Calculated properties

crystal & symmetry & system & functional & formation enthalpy [eV atom⁻¹] & measured \\
\hline
Pd$_3$H$_2$ & P$\bar{3}$m1, #164 & - & PBEsol & -0.15 & - \\
Cs$_4$NaI$_3$ & Pm$\bar{3}$m, #221 & - & PBE & -1.11 & - \\
MgZnS2 & P41212 & - & PBE & -1.09 & - \\
Li21Co11O32 & C2 & - & r2SCAN+U & -1.67 & - \\
K$_3$Nb$_3$O$_6$(BO$_3$)$_2$ & P31m, #157 & - & HSE06 & -2.61 & - \\
KY$_2$CuS$_4$ & Cmcm, #63 & - & r2SCAN & -1.93 & - \\
KAgV2O6 & C2/c & - & r2SCAN & -2.21 & - \\
cadmium cyanamide (CdCN$_2$) & P6$_3$/mmc, #194 & - & r2SCAN+rVV10 & -0.04 & - \\
Na$_2$Ge$_3$As$_2$O$_{12}$ & R$\bar{3}$, #148 & - & r2SCAN & -1.65 & - \\
MgFeVO$_4$ & Imma, #74 & - & r2SCAN+U & -2.41 & - \\
NaGaBr$_2$Cl$_2$ & Fmm2, #42 & - & r2SCAN+rVV10 & -1.44 & - \\
cesium titanium trichloride (CsTiCl$_3$) & P6$_3$/mmc, #194 & - & r2SCAN & -2.08 & formation enthalpy = -245.7 kcal/mol \\
Fe$_2$Ir$_2$H & I4/mmm, #139 & - & r2SCAN & -0.09 & - \\
RbSb & P2$_1$/c, #14 & - & r2SCAN+rVV10 & -0.57 & RbSb (P212121): formation enthalpy = -100 kJ/mol, or -0.5182 eV/atom (298.15 K, National Bureau of Standards selected value) \\
PtHgF6 & R-3m & - & HSE06 & -1.43 & - \\
thallium hexafluoroantimonate (TlSbF$_6$) & R$\bar{3}$m, #166 & - & HSE06 & -2.36 & - \\
Gd$_2$NiSi$_2$ & C2/m, #12 & - & PBE & -0.80 & - \\
BaRh$_4$P$_4$ & C2/m, #12 & spin polarization neglected & r2SCAN+rVV10 & -0.84 & - \\
Cs$_5$Mn$_6$Sb$_4$As$_2$ & I4/mmm, #139 & - & PBE & -0.21 & - \\
Rb2GeBr4 & I4/mmm & - & r2SCAN & -1.40 & - \\
sodium octafluoroprotactinate(V) (Na$_3$PaF$_8$) & I4/mmm, #139 & - & r2SCAN & -3.61 & - \\
LuAgF$_4$ & P4/nbm, #125 & - & r2SCAN & -3.29 & - \\
Ag$_3$CoF$_6$ & P2$_1$/c, #14 & - & r2SCAN+U & -1.59 & - \\
Gd2ZnSi2H & P4/mbm & - & r2SCAN & -0.60 & - \\